Computed values

SrAgAs (space group P63/mmc), (11-20) surface, 6.7 Å film by revPBE+D3(BJ) (remark: doubtful: it includes the strain energy of another functional's geometry) => surface energy 1.34 J/m²
CCsNS (space group Pnma, orthorhombic), (100) surface, thickness t = 8.2 Å by TPSS (remark: doubtful: it includes the strain energy of another functional's geometry) => surface energy 0.05 J/m²
chalcopyrite Sb$_2$SnZn, (110) surface, thickness t = 8.9 Å by hybrid DFT (HSE06) => ionization potential 4.87 eV
N$_4$Zr$_3$ (space group I4$_1$/amd, tetragonal), V$_{\mathrm{Zr}}^{0}$ defect (6-fold site), supercell of 28 atoms, under nitrogen-rich conditions by DFT-PBE => defect formation energy 7.28 eV
CoNiGeSi (space group P4mm), (110) surface, 4.4 Å film by optB88-vdW (remark: doubtful: it includes the strain energy of another functional's geometry) => surface energy 1.17 J/m²
orthorhombic GeNi (space group Pnma, orthorhombic) by DFT (LDA) => lattice constant a 5.236 Å, lattice constant b 3.429 Å, lattice constant c 5.673 Å, density 8.565 g/cm³, mean distance to the nearest neighbour 2.298 Å, shortest distance between two atoms 2.298 Å [experiment: a = 5.4, b = 3.45, c = 5.85 Å (powder, X-ray diffraction, on the paper's own axes)]
CaMgO4 (space group P21/c), neutral Mg vacancy, 24-atom cell by DFT-PBEsol => mean outward shift of the defect site's first shell of neighbours 0.172 Å, largest shift of a host atom 0.289 Å
Sn3GeO8 (space group Immm), N substituting for O (site 3 of 3), 1 in 16 by r2SCAN+D3(BJ) (remark: doubtful: it includes the strain energy of another functional's geometry) => substitution energy 4.42 eV
BaBiBrO$_2$ (space group I4mm, tetragonal), (100) surface, thickness t = 4.1 Å by DFT-PBEsol => electron affinity 2.85 eV
w-BN (space group P6$_3$mc, hexagonal), (10$\bar{1}$0) surface, thickness t = 6.6 Å by RPBE (remark: doubtful: it includes the strain energy of another functional's geometry) => surface energy -0.34 J/m²
Na3HF2 (space group C2/m) by SCAN (remark: doubtful: it includes the strain energy of another functional's geometry) => energy of formation -2.08 eV per atom
rutile GeO$_2$, (100) surface, thickness t = 11.2 Å by DFT-PBE => mean distance to the nearest neighbour 1.877 Å, distance between the film's outermost nuclei 10.94 Å, shortest distance between two atoms 1.838 Å
L10 AuCu, Ag$_{\mathrm{Cu}}$ defect, x_Ag = 25% by LAK => density of states within about 0.4 eV of the Fermi level 0.286 states/eV per atom
Au$_3$Na$_2$ (space group Immm, orthorhombic), (100) surface, thickness t = 4.8 Å by DFT-PBE => mean distance to the nearest neighbour 2.865 Å, distance between the film's outermost nuclei 2.644 Å, shortest distance between two atoms 2.706 Å
IrO$_4$Ti (space group Cmmm, orthorhombic), (100) surface, thickness t = 6.4 Å by DFT-PBEsol => surface energy 1.29 J/m²
rock-salt MgO, (001) surface, thickness t = 6.3 Å by HSE06@PBE => calculated band gap 5.06 eV [experiment: bulk MgO (Fm-3m): band gap = 8.0 eV (probably optical gap)]
CuNi$_3$Pt$_2$ (space group P2/m, monoclinic), (001) surface, thickness t = 12.5 Å by DFT-PBEsol => calculated band gap 0.00 eV
CSn (space group P3m1, trigonal), N$_{\mathrm{C}}$ defect (site 1 of 3), x_N = 16.7% by DFT (LDA) => density of states within about 0.4 eV of the Fermi level 0.210 states/eV per atom
Cu$_4$HN (space group P$\bar{4}$2m, tetragonal), Li$_{\mathrm{i}}^{0}$ defect, +1.2% biaxial (001) strain, 24-atom supercell, elemental reference states by DFT (LDA) (remark: doubtful: it includes the strain energy of another functional's geometry) => defect formation energy -0.93 eV
Mo6AlSi (space group Pm-3), As substituting for Si, 1 in 4 by DFT-PBE => substitution energy 0.92 eV
ScInAl2O6 (space group R3) by DFT-PBEsol => bulk modulus 186 GPa
FeB-type TiSi (space group Pnma), (100) surface, 9.7 Å film by rVV10 => calculated band gap 0.00 eV [experiment: bulk TiSi (Pnma): band gap = 0 eV (metallic, no gap)]
Al$_2$AsP (space group R3m, rhombohedral), Cd$_{\mathrm{Al}}$ defect (next to 4 As), 1/16 substitution by DFT-PBE => substitution energy 1.61 eV
wurtzite BP (space group P63mc), (10-10) surface, 16.6 Å film by DFT (LDA) => electron affinity 4.71 eV
TeZn (space group F$\bar{4}$3m, cubic), (110) surface, thickness t = 6.6 Å by PBE+D3(BJ) => electron affinity 3.56 eV [experiment: TeZn (zincblende, F-43m): electron affinity = 3.53 eV (300 K)]
FeSb$_2$ (space group Pnnm, orthorhombic), (010) surface, thickness t = 6.5 Å by DFT-PBE => density of states within about 0.2 eV of the Fermi level 1.001 states/eV per atom, spin polarisation near the Fermi level -46.38 %, largest spin moment on one atom 1.720 μB
Ga2AlAs3 (space group P3m1), (11-20) surface, 4.1 Å film by SCAN (remark: doubtful: it includes the strain energy of another functional's geometry) => surface energy 0.61 J/m²
C$_2$GaV (space group P6$_3$mc, hexagonal), (10$\bar{1}$0) surface, thickness t = 11.4 Å by DFT-PBE => ionization potential 3.86 eV
GeSi5N8 (space group I-4), O substituting for N (next to 1 Ge and 2 Si), 1 in 16 by DFT (LDA) (remark: doubtful: it includes the strain energy of another functional's geometry) => substitution energy -0.24 eV
LaLuO3, (11-20) film, about 8 Å thick (on the ordered crystal's own axes), with Y for the outermost La by HSE06@PBE => electron affinity 1.54 eV
Ni2GeSi (space group Pmn21), (010) surface, 10.7 Å film by DFT-PBE => work function 4.64 eV
Mg2Mo3O8 (space group P63mc), neutral O vacancy (next to 1 Mg and 2 Mo), 26-atom cell, from the pure elements by DFT (LDA) (remark: doubtful: it includes the strain energy of another functional's geometry) => defect formation energy 5.54 eV